Simulation summary

We ran HSE06 on In5Ga2P3As4 (R3m) and found that its theoretical E_gap is 0.62 eV.
When TeO3 (R-3c) (-1.6% uniaxial strain along [0001]) is calculated with TASK, the theoretical E_gap is 2.48 eV. Experiment gives unstrained TeO3 (R-3c) a band gap of 3.1 eV (reanalysis of a published diffuse reflectance spectrum).
When BaSnO3 (No. 74) is calculated with HSEsol, the theoretical E_gap is 2.81 eV. Measurements on BaSnO3 (cubic perovskite, Pm-3m) find a band gap of 3.17 eV (single crystal, 5 K, optical absorption).
When In3BN2P2 (No. 115) is calculated with OFR2, the theoretical E_gap is 0.00 eV.
When HgTe (No. 136) is calculated with optPBE-vdW, the theoretical E_gap is 0.00 eV. When HgTe (zincblende, F-43m) is measured, the band gap is 0.0 eV (298 K, zero-gap, direct).
When YScZnAg (No. 216) is calculated with HSE06, the theoretical E_gap is 0.00 eV.
When Lu2In2GaN5 (No. 166) is calculated with HSE06, the theoretical E_gap is 2.31 eV.
When SrAu2Al (R-3m) (on the lattice of SrPt2Al) is calculated with HSE06, the theoretical E_gap is 0.00 eV.